RbNaH2O2 [Pm], +1% biaxial strain in the (001) plane by SevenNet-0 (machine-learned potential) => volume 17.4 Å³ per atom
orthorhombic MoTi [Imma, no. 74] by PBE => density 7.425 g/cm³, mean distance to the nearest neighbour 2.681 Å, lattice constant a 3.174 Å, lattice constant b 4.474 Å, lattice constant c 9.061 Å, mean distance from the Ti site to its 8 nearest neighbours 2.794 Å
tetragonal HfTeF2 [P4/mmm, no. 123] by RPBE => formation energy -2.44 eV per atom
orthorhombic ScYBN3 [Imm2, no. 44] by AM05 => hole mass (harmonic mean over directions) 1.183 m_e
monoclinic Nb4Fe2Na2O13 [C2/m, no. 12] by r²SCAN => largest spin moment on one atom 3.670 μB
tetragonal SnTiSr2O6 [I4/m, no. 87], -1.6% uniaxial strain along [001] by PBEsol => lattice constant a 5.613 Å, lattice constant c 7.901 Å, density 5.842 g/cm³, mean distance to the nearest neighbour 2.082 Å, shortest distance from Sn to its first shell of neighbours 2.026 Å, longest distance from Sn to its first shell of neighbours 2.058 Å
Sn4C9Si3 [P3m1] by revTPSS => density of states within about 0.4 eV of the Fermi level 0.170 states/eV per atom
hexagonal Ir3LaGeSi [P6/mmm, no. 191] by PBE => density of states within about 0.4 eV of the Fermi level 0.304 states/eV per atom
B20 CoSi [P213, no. 198] by PBEsol (remark: without LO-TO splitting) => highest zone-center phonon frequency 441 cm⁻¹ [experiment: highest zone-centre phonon 423.4 cm⁻¹ (B20 cubic, single crystal, 40 K, inelastic neutron scattering)]
Fe5Ni3 [C222], +2% biaxial strain in the (001) plane by PBEsol => longest distance from Ni to its first shell of neighbours 2.538 Å, strain normal to the (001) plane -1.357 %
GeSiO4 [I-4], -1% uniaxial strain along [100] by PBE (remark: doubtful) => hole mass (harmonic mean over directions) 5.023 m_e
rhombohedral SrBaNBr [R3m, no. 160] by PBE => mean electron effective mass 0.58 electron masses